Calculated properties

AgAlS2 (space group P3m1) was studied in vdW-DF3-opt2, where its cell volume per atom equals 18.3 Å³/atom. Experimentally, it has a volume of 18.14 Å³/atom (diffraction).
Bi3Nb12Sb (space group Fm-3) was studied in GGA-PBEsol, where its cell volume per atom equals 18.5 Å³/atom.
Within GGA-PBEsol, ordered Hf0.25Zr0.75RuCo4 (space group P-43m) is found to have a cell volume per atom of 12.4 Å³/atom.
Sn6AuNi (space group R-3) was studied in GGA-PBEsol, where its cell volume per atom equals 23.5 Å³/atom.
ordered Hf0.5Zr1.5MoSi2 (space group Amm2) was studied in HISS, where its cell volume per atom equals 16.7 Å³/atom.
Within r²SCAN, Al4N2PSb (space group Amm2) is found to have a cell volume per atom of 16.1 Å³/atom.
Within r²SCAN, ZnBaSe2 (space group P4_2/m) is found to have a cell volume per atom of 35.6 Å³/atom.
Within MACE-MPA-0 (machine-learned potential), ordered Zn0.75Cd0.25Se2 (space group R-3) is found to have a cell volume per atom of 22.8 Å³/atom.
Within GGA-PBEsol, Ta3MoIr8Co4 (space group Cm) is found to have a cell volume per atom of 13.7 Å³/atom.
ordered In0.375Ga0.5Al0.125As (space group Pm) was studied in r²SCAN, where its cell volume per atom equals 24.8 Å³/atom.
AlPtTa (space group F-43m) was studied in EAM (force field), where its cell volume per atom equals 19.0 Å³/atom.
LuYSb2O8 (space group C2) was studied in SevenNet-0 (machine-learned potential), where its cell volume per atom equals 12.5 Å³/atom.
Al9NiTi2Pt3 (space group R3) was studied in GGA-PBEsol, where its cell volume per atom equals 16.3 Å³/atom.
NaAgC2 (space group P4/mmm) was studied in MS-PBEl, where its cell volume per atom equals 19.4 Å³/atom.
Within PET-OMAD-S (machine-learned potential), ZnAu2Pd2 (space group Fmmm) is found to have a cell volume per atom of 15.1 Å³/atom.
AlGaO3 (space group R3c) was studied in GGA-PBEsol, where its cell volume per atom equals 9.1 Å³/atom.
Within GGA-PBEsol, Al3Pd2Co (space group P4/mmm) is found to have a cell volume per atom of 13.2 Å³/atom.
Ca2SF2 (space group P-3m1) was studied in r²SCAN, where its cell volume per atom equals 17.3 Å³/atom.
Within r2SCAN+rVV10, Ta2AlScO8 (space group Cmmm) is found to have a cell volume per atom of 11.0 Å³/atom.
Within r2SCAN+D3(BJ), InSbSe (space group Pm) is found to have a cell volume per atom of 33.5 Å³/atom.
Al4Ru5Cr (space group P4/mmm) was studied in PET-OMat-S (machine-learned potential), where its cell volume per atom equals 13.4 Å³/atom.
Al4NiPt3 (space group P4/mmm) was studied in MS-B86bl, where its cell volume per atom equals 13.8 Å³/atom.
ordered Y4In1.5Ga0.5O (space group Pm) was studied in GGA-PBEsol, where its cell volume per atom equals 24.9 Å³/atom.
Within HSE, Mo5W2Nb (space group I4/mmm) is found to have a cell volume per atom of 15.7 Å³/atom.